Calculated properties

MACE-MPA-0 (machine-learned potential) predicts that RhNiZnGa (F-43m) (+1.2% biaxial strain in the (110) plane) has a V/N of 13.3 A^3/atom.

DFT (PBEsol) predicts that Nb₂La₂O₇ (C2/m) has a V/N of 17.1 A^3/atom.

rSCAN gives NbN (Cmcm) a V/N of 11.0 A^3/atom. In the lab, NbN (Fm-3m) shows a volume of 10.50 Å³/atom (diffraction).

r2SCAN meta-GGA predicts that MoPO4 (Cmcm) (at 15 GPa) (remark: not the ground state) has a θ_D from the mean sound velocity of 575.5 K.

HSE06 hybrid DFT predicts that orthorhombic BeSiN2 (Pna21) (-0.75% biaxial strain in the (001) plane) has a d_max from Si to its first coordination shell of 1.745 Å and a (001) out-of-plane strain of 0.227 %.

DFT-LDA predicts that eta-Sn₄Au (Ccce) (+2% uniaxial strain parallel to [010]) has a V/N of 24.8 A^3/atom. When unstrained Sn4Au (Aea2) is measured, the volume is 24.84 Å³/atom (diffraction).

DFT-LDA predicts that ZnCuO₂ (Pmmn) (remark: doubtful: it includes the strain energy of another functional's geometry) has a formation energy of -1.06 eV per atom.

DFT (PBEsol) predicts that beta1-potassium hexafluorouranate(IV) has a V/N of 15.2 A^3/atom. Experimentally, K2UF6 (P-62m) has a volume of 15.49 Å³/atom (diffraction).